Calculated properties

We ran PBEsol on ZrNbSi (space group Ima2) (on the lattice of ZrWSi) and found that its electron-phonon coupling constant λ is 0.355 and its electronic mean free path ℓ at 300 K is 5.892 nm.
When Cu₃Ag₂Pt (space group P2/m) is calculated with optB86b-vdW, the volume per atom is 14 A^3/atom.
We ran r2SCAN+D3(BJ) on NiO₂ (space group R3̄m) and found that its volume per atom is 10 A^3/atom.
In the lab, WSe2 (P63/mmc) at ambient pressure shows a volume of 20.26 Å³/atom (diffraction). We ran rev-vdW-DF2 on 2H-WSe₂ (space group P6₃/mmc) (at 1 GPa) and found that its volume per atom is 20 A^3/atom.
When Au₃Pt (space group Pmmm) is calculated with HSE06, the theoretical E_gap is 0.0 eV.
We ran PBEsol on Sn4Te3Se (space group C2) and found that its theoretical E_gap is 0.0 eV.
When ZnCl2 (space group I-42d) is calculated with PBEsol (remark: without LO-TO splitting), the highest optical phonon frequency at Γ is 303 cm-1.
When K₃RbN₄F₂ (space group Cm) (at 5 GPa) is calculated with HSE06, the N(E) within ~0.2 eV of E_F is 0.333 states/eV per atom.
We ran PBEsol on Ag₅ScSi (space group P4/mmm) (at the lattice parameters of ScPt₅Si) and found that its resistivity ρ at 300 K is 12 μΩ-cm.
We ran GFN1-xTB (tight binding) on Al₄NAs₃ (space group Amm2) (under biaxial strain of +3% in the (010) plane) (remark: doubtful: it relaxed to a cell whose proportions differ from the given one's by over 8%) and found that its lowest ω_opt(Γ) (< 0 if imaginary) is 35.08 cm-1.
When CdSrOSe (space group P6₃mc) is calculated with HSE06, the theoretical E_gap is 2.5 eV.
We ran MACE-MPA-0 (machine-learned potential) on PbAl₄ (space group I4/m) and found that its volume per atom is 20 A^3/atom.
When Na₃HCl₂ (space group P3̄m1) is calculated with HSE06+BSE, the lowest direct exciton binding energy is 1.492 eV, the spectral position of the lowest-energy bright exciton is 4.080 eV and the refractive index n at 589 nm with electron-hole interaction is 1.861.
We ran r²SCAN on SnGeSi₄ (space group P3m1) (-0.8% strain applied along the [0001] axis) (remark: without LO-TO splitting) and found that its highest optical phonon frequency at Γ is 497 cm-1.
We ran r²SCAN on GaYN₂ (space group P4̄m2) and found that its formation energy per atom is -1.0 eV per atom.
When Mo₂LaSi₂C (space group P4/mmm) is calculated with PET-OMAD-S (machine-learned potential), the G_VRH is 90.14 GPa, the Young's modulus E in the Hill approximation is 227.5 GPa, the elastic stiffness coefficient c11 is 349.6 GPa, the elastic stiffness coefficient c12 is 81.37 GPa, the elastic stiffness coefficient c13 is 84.95 GPa and the elastic stiffness coefficient c33 is 248.8 GPa.
When CdSrBa₂S₄ (space group P2/m) is calculated with PBEsol, the volume per atom is 27 A^3/atom.
We ran PET-OMat-S (machine-learned potential) on GaAg₃La₂ (space group Cm) and found that its volume per atom is 24 A^3/atom.
We ran r²SCAN on Zn₂CdBeTe₄ (space group Cm) and found that its volume per atom is 29 A^3/atom.
We ran HSE06 on Mo₂W₂Si₇Ge (space group I4mm) and found that its volume per atom is 13 A^3/atom.
When Ga5Al3Sb4As4 (space group Amm2) is calculated with LDA (remark: doubtful: it includes the strain energy of another functional's geometry), the formation energy per atom is -0.2 eV per atom.
When CdMgSSe (space group P4/mmm) is calculated with WC, the lowest ω_opt(Γ) (< 0 if imaginary) is 53.09 cm-1.
We ran PBEsol on CdNa₂I₄ (space group Cmmm) and found that its volume per atom is 36 A^3/atom.
We ran HSE06 on NiCoGeSi₃ (space group R3m) (+1.6% strain along [0001], no Poisson relaxation) and found that its theoretical E_gap is 0.0 eV.